DFT results

When KBa2O6I (R-3) is calculated with HSE06 (remark: doubtful: the cell's symmetry or starting geometry may have kept it from a lower structure), the shortest distance from Ba to its first shell of neighbours is 2.700 Å and the longest distance from Ba to its first shell of neighbours is 3.211 Å.
We ran r2SCAN+rVV10 on VReSe3Te (Pm) (-3% biaxial strain in the (001) plane) and found that its calculated band gap is 0.00 eV.
When rock-salt CaO (Fm-3m) (-2.4% biaxial strain in the (110) plane) is calculated with rVV10, the volume is 13.6 Å³ per atom. Measurements on unstrained CaO (Fm-3m) find a volume of 13.92 Å³/atom (298 K, diffraction).
When MnCo2PdNi4 (P-4m2) is calculated with optPBE-vdW (remark: doubtful: it includes the strain energy of another functional's geometry), the energy of formation is 0.04 eV per atom.
We ran r²SCAN on lead titanium oxide (Pb2TiO4) (I4/mmm) and found that its volume is 14.1 Å³ per atom.
We ran PBEsol on CuZrF6 (copper(II) hexafluorozirconate) (I4/m) and found that its density is 3.479 g/cm³.
When Ta11Cr (Cmmm) (+0.8% biaxial strain in the (100) plane) is calculated with PBEsol, the density of states within about 0.4 eV of the Fermi level is 1.251 states/eV per atom, the energy relative to the unstrained cell is 1.837 meV/atom and the mean in-plane stress, positive in tension is 2.247 GPa.
We ran r²SCAN on CaZn5Se6 (C2/m) and found that its mean electron mass is 0.49 electron masses.
We ran r²SCAN on the V-Fe-Ir-Ni compound VFeIrNi (Pmmm) (biaxial ε∥ = -0.5%, (001) plane) (remark: doubtful) and found that its density of states within about 0.2 eV of the Fermi level is 0.484 states/eV per atom, its mean Fermi velocity is 3.798 10⁵ m/s, its spin polarisation near the Fermi level is -63.93 %, its largest spin moment on one atom is 2.770 μB, its energy relative to the unstrained cell is 0.624 meV/atom and its mean in-plane stress, positive in tension is -1.580 GPa.
We ran PBEsol on magnesium zinc oxide (MgZn2O3) (I-4m2) (biaxial ε∥ = +2%, (110) plane) and found that its lowest optical phonon at the zone centre (negative if imaginary) is 114.3 cm⁻¹.
We ran PET-OMat-S (machine-learned potential) on potassium manganese chloride (K3MnCl5) (I4/mcm) and found that its shear modulus (Hill average) is 6.33 GPa, its Young's modulus (Hill average) is 16.40 GPa, its elastic constant C11 is 18.51 GPa, its elastic constant C12 is 8.77 GPa, its elastic constant C13 is 11.20 GPa and its elastic constant C33 is 21.81 GPa.
We ran HSE06 on GeAs2Te4 (R-3m) and found that its calculated band gap is 0.47 eV.
When the Y-Mn-Ti-Sn compound YMnTiSn2 (I-4m2) is calculated with MACE-MPA-0 (machine-learned potential) (remark: without LO-TO splitting), the top optical phonon is 233 cm⁻¹.
We ran PET-OMat-S (machine-learned potential) on hafnium zirconium nitride (HfZr6N7) (R-3m) (pressurized to 9 GPa) and found that its volume is 11.7 Å³ per atom.
We ran r²SCAN on barium nickel silicide (BaNi3Si) (P4/nmm) and found that its volume is 17.0 Å³ per atom.
We ran r²SCAN on W10O29 (P2/m) and found that its volume is 13.8 Å³ per atom. When it is measured, the volume is 13.67 Å³/atom (diffraction).
We ran PET-OMat-S (machine-learned potential) on the Fe-Pt-Mn compound FePt4Mn4 (I4/mmm) and found that its volume is 12.9 Å³ per atom.
We ran PET-OMAD-S (machine-learned potential) on indium gallium aluminum phosphide (InGaAl5P7) (R3m) and found that its energy of formation is -0.48 eV per atom.
When HfTiNbGa (P4mm) is calculated with PBEsol (remark: without LO-TO splitting), the top optical phonon is 249 cm⁻¹.
We ran CAM-B3LYP on magnesium titanium oxide (Mg6TiO8) (Fm-3m) (-1% [001] uniaxial strain) and found that its lowest optical phonon at the zone centre (negative if imaginary) is 189.0 cm⁻¹.
We ran PBEsol on zirconium tantalum indium carbide (Zr3TaIn2C2) (P3m1) and found that its volume is 17.2 Å³ per atom.
We ran MACE-MPA-0 (machine-learned potential) on scandium indium phosphide (Sc2InP) (R-3m) and found that its shear modulus (Hill average) is 41.67 GPa, its Young's modulus (Hill average) is 103.7 GPa, its elastic constant C11 is 124.3 GPa, its elastic constant C12 is 34.05 GPa, its elastic constant C13 is 40.73 GPa and its elastic constant C33 is 128.7 GPa.
When the Ag-Al compound AgAl (P6/mmm) (at the lattice parameters of AgIn) is calculated with r²SCAN (remark: doubtful), the density of states within about 0.2 eV of the Fermi level is 0.366 states/eV per atom.
When ZrPd2O6 (P-31m) is calculated with vdW-DF, the elastic constant C13 is 140.1 GPa, the elastic constant C33 is 199.3 GPa, the elastic constant C44 is 114.1 GPa, the Poisson's ratio (Hill average) is 0.300, the longitudinal speed of sound in a polycrystal is 6.784 km/s and the transverse speed of sound in a polycrystal is 3.626 km/s.
When ordered Mg0.25Hg0.75S0.25Te0.75 (R3m) is calculated with PBEsol, the shear modulus (Hill average) is 12.27 GPa, the Young's modulus (Hill average) is 33.57 GPa, the elastic constant C11 is 63.32 GPa, the elastic constant C12 is 34.29 GPa, the elastic constant C13 is 29.55 GPa and the elastic constant C33 is 68.81 GPa.
When C28H20F4N6 (P2_1/m) (pressurized to 1.5 GPa) is calculated with HSE06+D3(BJ) (remark: doubtful: the cell isn't fully relaxed), the calculated band gap is 0.23 eV. Experimentally, C28H20F4N6 (P21/m) at ambient pressure has an optical gap of 0.81 eV (optical charge-transfer band).
We ran PBEsol on Fr2AsOF5 (I4mm) (pressurized to 3 GPa) and found that its mean electron mass is 0.75 electron masses.
When lanthanum palladium germanide (La3Pd2Ge4) (C2/m) (+1% [010] uniaxial strain) is calculated with r²SCAN, the density of states within about 0.2 eV of the Fermi level is 0.511 states/eV per atom, the energy relative to the unstrained cell is 0.664 meV/atom and the uniaxial stress, positive in tension is 0.866 GPa.
When beryllium mercury zinc selenide (BeHgZn2Se4) (R3m) (+1% [0001] uniaxial strain) is calculated with PBEsol, the volume is 22.6 Å³ per atom.
When WSe3 (tungsten triselenide) (P-42_1m) is calculated with LDA, the density of states within about 0.4 eV of the Fermi level is 0.631 states/eV per atom.
We ran HSE06 on ordered CaMg0.25Zn0.75Ge (Imm2) (at the lattice parameters of Ba4MgZn3Ge4) and found that its density of states within about 0.4 eV of the Fermi level is 0.190 states/eV per atom.
We ran PBEsol on barium iron tin oxide (Ba3FeSn2O9) (P-3m1) (+0.8% [11-20] uniaxial strain) and found that its density of states within about 0.4 eV of the Fermi level is 0.167 states/eV per atom, its spin polarisation near the Fermi level is 11.77 %, its largest spin moment on one atom is 3.165 μB, its energy relative to the unstrained cell is 0.482 meV/atom and its uniaxial stress, positive in tension is 1.626 GPa.